Formula, Space group, Case, Theory, Remark, Result, lab value
Ti2Co3Al, "P4/mmm, #123", -2.25% isotropic strain within the (001) plane, TM, doubtful, magnetic moment per atom 0.34 Bohr magnetons per atom, -
SnClI, Pnma, +0.5% uniaxial strain along [010], r2SCAN+rVV10, -, cell length a 8.516 Å; lattice parameter b 4.405 Å; c-axis length 10.12 Å; crystallographic density Dx 4.917 g cm⁻³; mean nearest-neighbour distance 2.771 Å; minimum distance from Sn to its nearest neighbors 2.617 Å, "SnClI (Pnma): a = 8.42, b = 4.43, c = 10.04 Å (X-ray diffraction, on the paper's own axes)"
CsNaMgCdBi2, "Pmm2, #25", -, r2SCAN+SOC, doubtful: it includes the strain energy of another functional's geometry, enthalpy of formation -0.45 eV per atom, -
BN, "Fmm2, #42", -, DFT (LDA), -, average electron effective mass 0.45 m_e, -
LiSr2CuO4, "P4/mmm, #123", -, DFT-HSE06, -, cell volume per atom 13.2 Å³/atom, -
AuSi, "P6_3/mmc, #194", -, DFT-PBEsol, -, cell volume per atom 17.6 Å³/atom, -
HgSiSe, "P3m1, #156", P = 2 GPa, WC, -, electronic DOS in a window of about ±0.2 eV centered on the Fermi energy 0.303 states/eV per atom; avg. Fermi velocity vF 8.456 10⁵ m/s, -
Pt2NiAl4, "R-3m, #166", -, DFT-PBEsol, without LO-TO splitting, highest phonon wavenumber at q = 0 (without LO–TO splitting) 337 1/cm, -